Simulation summary

According to DFT (PBEsol), Bi2Sn2Cu3Au in P3m1, no. 156 has a density of states within about 0.4 eV of the Fermi energy of 0.407 states/eV per atom. According to MS0, the neutral Mo vacancy in Fe4MoHf in F-43m, no. 216 (periodic cell with 24 atoms) (remark: doubtful) has a density of states within about 0.4 eV of the Fermi energy of 0.841 states/eV per atom, a spin polarization around the Fermi energy of -2.72 %, a total magnetic moment per cell of 24.57 μ_B and a largest local spin magnetic moment μ_spin of 1.833 μ_B. At the HSE06 hybrid DFT level, SnZn2La5 in I4/mcm, no. 140 shows a density of states within about 0.4 eV of the Fermi energy of 0.898 states/eV per atom. At the r2SCAN meta-GGA level, the neutral Zn vacancy (7-fold site) in Sn3Zn6Ba2 in P31m, no. 157 (periodic cell with 33 atoms) (remark: doubtful: the average over energy may be far from the value at the Fermi level itself, and can even change the other way) shows a density of states within about 0.4 eV of the Fermi energy of 0.293 states/eV per atom. At the optPBE-vdW level, RhY2Mg in P4/mmm, no. 123 shows a density of states within about 0.4 eV of the Fermi energy of 0.799 states/eV per atom. According to DFT (PBEsol), ZnAg2Cu3 in Cmmm, no. 65 has a density of states within about 0.4 eV of the Fermi energy of 0.283 states/eV per atom. At the DFT-LDA level, Pb incorporated on the Sb sublattice in half-Heusler NiTiSb (1-in-8 replacement) shows a density of states within about 0.4 eV of the Fermi energy of 1.272 states/eV per atom. According to DFT (PBEsol), a neutral Ti-on-Ru antisite in RuVTi2O6 in R3, no. 146 (periodic cell with 40 atoms) has a density of states within about 0.4 eV of the Fermi energy of 0.632 states/eV per atom, a spin polarization around the Fermi energy of 31.22 %, a total magnetic moment per cell of 7.883 μ_B and a largest local spin magnetic moment μ_spin of 1.494 μ_B. At the DFT-LDA level, Te incorporated on the B sublattice in AlB2-type vanadium diboride in P6/mmm, no. 191 (Te doping level: 3.12%) shows a density of states within about 0.4 eV of the Fermi energy of 0.495 states/eV per atom. At the HSE03 level, PtCo2Fe9 in P4/mmm, no. 123 shows a density of states within about 0.4 eV of the Fermi energy of 0.332 states/eV per atom, a spin polarization around the Fermi energy of -38.90 % and a largest local spin magnetic moment μ_spin of 3.172 μ_B. According to GAM, neutral interstitial Ni in Ni2Y2Te in P-6m2, no. 187 (periodic cell with 35 atoms) has a density of states within about 0.4 eV of the Fermi energy of 0.848 states/eV per atom. According to BEEF-vdW, a neutral H interstitial in Y2Fe3Al in P63/mmc (36-atom cell) has a density of states within about 0.4 eV of the Fermi energy of 0.922 states/eV per atom, a spin polarization around the Fermi energy of -31.87 %, a total magnetic moment per cell of 23.48 μ_B and a largest local spin magnetic moment μ_spin of 1.703 μ_B. At the SG4 level, Ti2Rh8ZnIn3Ga2 in I4/mmm shows a density of states within about 0.4 eV of the Fermi energy of 0.482 states/eV per atom. At the r2SCAN+SOC level, Mo incorporated on the Zr sublattice in Zr3O in P6322, no. 182 (1-in-18 replacement) shows a density of states within about 0.4 eV of the Fermi energy of 0.628 states/eV per atom. At the DFT (PBEsol) level, a neutral Zn-on-Pt antisite in ZnPtRhNb in I-4m2, no. 119 (periodic cell with 32 atoms) shows a density of states within about 0.4 eV of the Fermi energy of 0.484 states/eV per atom. At the HSE06 hybrid DFT level, Co incorporated on the Cu sublattice (next to 8 Al and 2 Ru) in Al8Cu2IrRu in P422, no. 89 (1-in-8 replacement) shows a density of states within about 0.4 eV of the Fermi energy of 0.310 states/eV per atom. At the r2SCAN meta-GGA level, the neutral Al vacancy (5-fold site) in Al2Rh2Ca in P4/nmm, no. 129 (periodic cell with 30 atoms) shows a density of states within about 0.4 eV of the Fermi energy of 0.384 states/eV per atom. According to DFT (PBEsol), Ti2MgC in P63/mmc, no. 194 has a density of states within about 0.4 eV of the Fermi energy of 0.760 states/eV per atom. At the HISS level, Sb incorporated on the Nb sublattice (site 3 of 4) in Nb4Ta3CN6 in I4mm, no. 107 (Sb doping level: 12.5%) shows a density of states within about 0.4 eV of the Fermi energy of 0.295 states/eV per atom. In the lab, CoNi3 (alloy, Fm-3m) shows an ordered moment of 1.9 μB (for Co, neutron diffuse scattering). At the DFT-LDA level, L12 CoNi3 in Pm-3m shows a density of states within about 0.4 eV of the Fermi energy of 1.471 states/eV per atom, a spin polarization around the Fermi energy of -67.70 % and a largest local spin magnetic moment μ_spin of 1.622 μ_B. At the r2SCAN meta-GGA level, CuGa3Os4La2C2 in I4mm, no. 107 shows a density of states within about 0.4 eV of the Fermi energy of 0.309 states/eV per atom. According to HSE06 hybrid DFT, Sn incorporated on the Ga sublattice in Al5Ga2Ca2 in P4/mmm, no. 123 (1-in-8 replacement) has a density of states within about 0.4 eV of the Fermi energy of 0.283 states/eV per atom. According to r2SCAN meta-GGA, Sc incorporated on the Y sublattice in GaIr2YSi in P4/nmm, no. 129 (1-in-8 replacement) has a density of states within about 0.4 eV of the Fermi energy of 0.406 states/eV per atom. According to HSE06 hybrid DFT, Ga5MoHf2 in I4/mmm, no. 139 has a density of states within about 0.4 eV of the Fermi energy of 0.395 states/eV per atom. According to r2SCAN+D3(BJ)-ATM, ordered NbAs0.375P0.625 in Pmm2, no. 25 has a density of states within about 0.4 eV of the Fermi energy of 0.248 states/eV per atom. At the HSE06 hybrid DFT level, the neutral Pt vacancy (8-fold site) in NiPt4La in P-31m, no. 162 (periodic cell with 36 atoms) shows a density of states within about 0.4 eV of the Fermi energy of 0.528 states/eV per atom. At the DFT (PBEsol) level, Ti3TaPt2Al6 in Imm2 shows a density of states within about 0.4 eV of the Fermi energy of 0.632 states/eV per atom. At the DFT (PBEsol) level, As incorporated on the In sublattice in indium bismuthide in P4/nmm, no. 129 (1-in-16 replacement) shows a density of states within about 0.4 eV of the Fermi energy of 0.378 states/eV per atom. According to optPBE-vdW, a neutral Ag-on-Pt antisite (site 4 of 4) in Cu2AgPt9 in P4/mmm, no. 123 (periodic cell with 48 atoms) has a density of states within about 0.4 eV of the Fermi energy of 0.846 states/eV per atom. According to DFT (PBEsol), Ga2Ti6N in P4/mmm, no. 123 has a density of states within about 0.4 eV of the Fermi energy of 1.061 states/eV per atom. According to HISS, In incorporated on the Pd sublattice (site 4 of 4) in Bi2CuPd9 in P4/mmm, no. 123 (1-in-18 replacement) has a density of states within about 0.4 eV of the Fermi energy of 0.230 states/eV per atom. At the DFT-LDA level, Hf incorporated on the Sc sublattice in CuNiScMg in F-43m, no. 216 (1-in-8 replacement) shows a density of states within about 0.4 eV of the Fermi energy of 0.663 states/eV per atom.